According to DFT-PBEsol, C15 ZrMo2 (Fd-3m) has a calculated density of 8.800 g cm⁻³, an average distance from each atom to its closest neighbor of 2.816 Å, a unit cell dimension a of 7.532 Å and an average distance from the Mo site to its 6 nearest neighbors of 2.663 Å. When ZrMo2 (Fd-3m) is measured, the density is 8605 kg/m³, or 8.605 g/cm³ (C15 Laves, polycrystal, X-ray density) and a = 7.59 Å (C15 Laves, polycrystal).

According to DFT-PBEsol, cubic MgLi₂ (Fd-3m) has a calculated density of 1.075 g cm⁻³, an average distance from each atom to its closest neighbor of 2.911 Å, a unit cell dimension a of 7.785 Å and an average distance from the Li site to its 6 nearest neighbors of 2.752 Å.

At the DFT-PBEsol level, trigonal BAlP₂ (P3m1) shows a calculated density of 2.623 g cm⁻³, an average distance from each atom to its closest neighbor of 2.080 Å, a unit cell dimension a of 3.489 Å, a unit-cell parameter c of 5.991 Å and an average distance from the B site to its 4 nearest neighbors of 2.073 Å.

At the DFT-PBEsol level, ZB gallium monoarsenide ((001) biaxial strain, ε = -3%) shows a calculated density of 5.474 g cm⁻³, an average distance from each atom to its closest neighbor of 2.426 Å, a shortest Ga–neighbor distance in the first coordination shell of 2.426 Å, a largest Ga–ligand distance in the first coordination shell of 2.426 Å and a strain component in the direction normal to (001) of 2.656 %. Measurements on unstrained GaAs (cubic, F-43m) find a density of 5.32 g/cm³ (298 K).

At the DFT-PBEsol level, Heusler HfAu₂In shows a calculated density of 15.28 g cm⁻³, an average distance from each atom to its closest neighbor of 2.895 Å, a unit cell dimension a of 6.685 Å and an average distance from the Au site to its 8 nearest neighbors of 2.895 Å. Experimentally, it has a = 6.514 Å (diffraction).

At the DFT-PBEsol level, tetragonal In₂GaN₃ (I4/mmm) shows a calculated density of 8.101 g cm⁻³, an average distance from each atom to its closest neighbor of 2.171 Å, a unit cell dimension a of 3.216 Å, a unit-cell parameter c of 13.53 Å and an average distance from the In site to its 6 nearest neighbors of 2.287 Å.

According to DFT-PBEsol, tetragonal thallium indium sulfide (I4/mcm) has a calculated density of 6.427 g cm⁻³, an average distance from each atom to its closest neighbor of 2.698 Å, a unit cell dimension a of 7.732 Å, a unit-cell parameter c of 6.627 Å and a shortest In nearest-neighbor distance of 2.493 Å.

At the DFT-PBEsol level, rocksalt hafnium(IV) carbide (Fm-3m) ((001) biaxial strain, ε = +1%) shows a calculated density of 12.74 g cm⁻³, an average distance from each atom to its closest neighbor of 2.294 Å, a shortest C–neighbor distance in the first coordination shell of 2.294 Å, a largest C–ligand distance in the first coordination shell of 2.326 Å and a strain component in the direction normal to (001) of -0.389 %. In experiments on unstrained HfC (rocksalt, Fm-3m), the density is 12.3 g/cm³ (298 K).

At the DFT-r2SCAN level, cubic perovskite potassium tantalum oxide ((001) biaxial strain, ε = -1.2%) shows a calculated density of 7.114 g cm⁻³, an average distance from each atom to its closest neighbor of 2.144 Å, a shortest K–neighbor distance in the first coordination shell of 2.792 Å, a largest K–ligand distance in the first coordination shell of 2.815 Å and a strain component in the direction normal to (001) of 0.448 %. When unstrained KTaO3 (cubic perovskite, Pm-3m) is measured, the density is 7.012 g/cm³.

According to DFT-PBEsol, cubic VFe₂In (Fm-3m) has a calculated density of 9.035 g cm⁻³, an average distance from each atom to its closest neighbor of 2.549 Å, a unit cell dimension a of 5.886 Å and an average distance from the In site to its 8 nearest neighbors of 2.549 Å.

According to DFT-PBEsol, rhombohedral NbMo₂B₆ (R-3m) has a calculated density of 7.323 g cm⁻³, an average distance from each atom to its closest neighbor of 1.948 Å, a unit cell dimension a of 5.292 Å, a unit-cell parameter c of 9.806 Å, a mean bond length at the Nb site for 12-fold coordination of 2.413 Å and a mean bond length at the Mo site for 12-fold coordination of 2.403 Å.

According to DFT-PBEsol, cubic dipotassium sulfide (Fm-3m) has a calculated density of 1.875 g cm⁻³, an average distance from each atom to its closest neighbor of 3.165 Å, a unit cell dimension a of 7.309 Å and an average distance from the K site to its 4 nearest neighbors of 3.165 Å. As measured, it has a density of 1.74 g/cm³ (cubic, 298 K) and a = 7.39 Å (fluorite, X-ray diffraction).

At the DFT-PBEsol level, tetragonal osmium(IV) sulfide (P4₂/mnm) shows a calculated density of 8.253 g cm⁻³, an average distance from each atom to its closest neighbor of 2.308 Å, a unit cell dimension a of 5.282 Å, a unit-cell parameter c of 3.669 Å and an average distance from the S site to its 3 nearest neighbors of 2.319 Å. Experimentally, OsS2 (erlichmanite, pyrite type, Pa-3) has a density of 9.52 g/cm³.

According to DFT-PBEsol, cubic ordered Sc₀.₂₅In₀.₇₅N (Pm-3m) has a calculated density of 7.532 g cm⁻³, an average distance from each atom to its closest neighbor of 2.307 Å, a unit cell dimension a of 4.614 Å, a mean bond length at the Sc site for 6-fold coordination of 2.307 Å and a mean bond length at the In site for 6-fold coordination of 2.307 Å.

According to DFT-r2SCAN, TaScS2 (P-6m2) has a calculated density of 6.026 g cm⁻³, an average distance from each atom to its closest neighbor of 2.502 Å, a unit cell dimension a of 3.345 Å, a unit-cell parameter c of 8.246 Å and an average distance from the Sc site to its 2 nearest neighbors of 2.569 Å.

At the DFT-r2SCAN level, tetragonal WTiC₂ (P-4m2) shows a calculated density of 8.227 g cm⁻³, an average distance from each atom to its closest neighbor of 2.017 Å, a unit cell dimension a of 3.306 Å, a unit-cell parameter c of 4.721 Å and an average distance from the Ti site to its 4 nearest neighbors of 2.062 Å.

According to DFT-PBEsol, cubic Mo₃Cu (Pm-3m) has a calculated density of 10.22 g cm⁻³, an average distance from each atom to its closest neighbor of 2.723 Å, a unit cell dimension a of 3.851 Å and an average distance from the Cu site to its 12 nearest neighbors of 2.723 Å.

According to DFT-PBEsol, hexagonal boron nitride (P-6m2) has a calculated density of 3.554 g cm⁻³, an average distance from each atom to its closest neighbor of 1.801 Å, a unit cell dimension a of 2.455 Å, a unit-cell parameter c of 2.221 Å and a shortest B nearest-neighbor distance of 1.801 Å. Experiment gives BN (zinc blende (c-BN), F-43m) a density of 3.47 g/cm³.

At the DFT-PBEsol level, ε-TiH2 (I4/mmm) shows a calculated density of 3.968 g cm⁻³, an average distance from each atom to its closest neighbor of 1.895 Å, a unit cell dimension a of 3.177 Å, a unit-cell parameter c of 4.135 Å and an average distance from the Ti site to its 8 nearest neighbors of 1.895 Å. Experimentally, it has a density of 3.9 g/cm³ (tetragonal) and a = 3.163, c = 4.391 Å.

At the DFT-r2SCAN level, rhombohedral LaCuSe₂ (R-3m) shows a calculated density of 4.472 g cm⁻³, an average distance from each atom to its closest neighbor of 2.431 Å, a unit cell dimension a of 4.561 Å, a unit-cell parameter c of 22.28 Å and a mean distance between the Se site and its first-shell neighbors of 2.235 Å. Experiment gives LaCuSe2 (monoclinic, P21/c) a density of 6.65 g/cm³ (X-ray).

According to DFT-PBEsol, tetragonal AlBAs₂ (P-4m2) has a calculated density of 4.320 g cm⁻³, an average distance from each atom to its closest neighbor of 2.215 Å, a mean bond length at the Al site for 4-fold coordination of 2.407 Å and a mean bond length at the B site for 4-fold coordination of 2.151 Å.

At the DFT-PBEsol level, tetragonal Nb₄CN₃ (P4/mmm) shows a calculated density of 8.308 g cm⁻³, an average distance from each atom to its closest neighbor of 2.191 Å, a unit cell dimension a of 3.108 Å, a unit-cell parameter c of 8.808 Å and an average distance from the Nb site to its 6 nearest neighbors of 2.199 Å.

According to DFT-r2SCAN, trigonal La₃Cd₂Hg (P-3m1) has a calculated density of 7.754 g cm⁻³, an average distance from each atom to its closest neighbor of 3.358 Å, a unit cell dimension a of 5.544 Å, a unit-cell parameter c of 6.774 Å, a mean bond length at the Cd site for 8-fold coordination of 3.402 Å and a mean bond length at the Hg site for 8-fold coordination of 3.377 Å.

At the DFT-PBEsol level, rhombohedral KRhO₂ (R-3m) shows a calculated density of 5.852 g cm⁻³, an average distance from each atom to its closest neighbor of 2.206 Å, a unit cell dimension a of 3.193 Å, a unit-cell parameter c of 16.77 Å and an average distance from the K site to its 6 nearest neighbors of 2.617 Å.